At the MACE-MPA-0 (machine-learned potential) level, D022 Al3V in I4/mmm, tetragonal (-2.4% uniaxial strain along [110]) (remark: without LO-TO splitting) shows a highest-frequency Γ mode without LO–TO splitting of 368 cm-1.
According to GGA-PBEsol, SnSi3 in Fmm2, orthorhombic has a volume of 24.5 Å³ per atom.
At the PET-MAD-S 1.6 (machine-learned potential) level, NbTiC in R3m, rhombohedral shows an isotropic shear modulus μ (Hill approximation) of 33.23 GPa, a Hill-averaged Young's modulus of 93.36 GPa, an elastic stiffness c11 of 299.7 GPa, an elastic stiffness c12 of 93.94 GPa, an elastic stiffness c13 of 100.9 GPa and an elastic stiffness c33 of 279.7 GPa.
According to r²SCAN, RbN3 in P4/mmm, tetragonal (at 12 GPa) has a volume of 14.6 Å³ per atom.
At the r²SCAN level, Os in P63/mmc, hexagonal shows a volume of 14.0 Å³ per atom. As measured, it has a volume of 13.99 Å³/atom (diffraction).
At the PET-OMAD-S (machine-learned potential) level, ZrW3N4 in Pm-3m shows a v_L (polycrystal) of 6.131 km/s, an aggregate shear-wave velocity V_S of 2.864 km/s and a θ_D from the mean sound velocity of 440.0 K.
At the HSE06@PBE level, ZnMg3O4 in Pm-3m, cubic shows a computed E_gap of 4.21 eV.
At the GGA-PBEsol level, CdBeSSe in P3m1, trigonal (-2.4% biaxial strain in the (0001) plane) shows a computed E_gap of 0.68 eV.
According to GGA-PBEsol, rutile SnO2 in P42/mnm has an electron effective mass of 0.18 m₀. Experiment gives it an electron mass of 0.3 m_e (density-of-states).
At the GGA-PBEsol level, Mo2Nb in P-3m1, trigonal shows a mass per unit volume of 9.881 g/cm^3, an average nearest-neighbour interatomic distance of 2.735 Å, an a-axis length of 4.468 Å, a lattice parameter c of 2.768 Å and an avg. NN distance at the Nb site (8 neighbors) of 2.750 Å.
At the GGA-PBE level, rock-salt ScAs in Fm-3m, cubic (at 8 GPa) shows a volume of 19.1 Å³ per atom. In experiments on ScAs (Fm-3m) at ambient pressure, the volume is 20.39 Å³/atom (diffraction).
At the GGA-PBEsol level, zinc-blende AlP in F-43m, cubic shows an isotropic shear modulus μ (Hill approximation) of 46.04 GPa, a Hill-averaged Young's modulus of 117.4 GPa, an elastic stiffness c11 of 128.4 GPa, an elastic stiffness c12 of 66.18 GPa, an elastic stiffness c44 of 59.86 GPa and a highest zone-center phonon frequency of the computed cell of 435.0 cm-1.
According to GGA-PBE, BaAlSi in P-6m2 has an E_f of -0.39 eV per atom.
According to MACE-MPA-0 (machine-learned potential), SnMgP in P4/nmm, tetragonal has an incompressibility of 57 GPa.
At the HSE level, Al2SbP in P-4m2 shows a computed E_gap of 1.17 eV.
At the GGA-PBEsol level, AlScN2 in P4/mmm, tetragonal (-1.5% uniaxial strain along [110]) shows an electron effective mass of 0.19 m₀.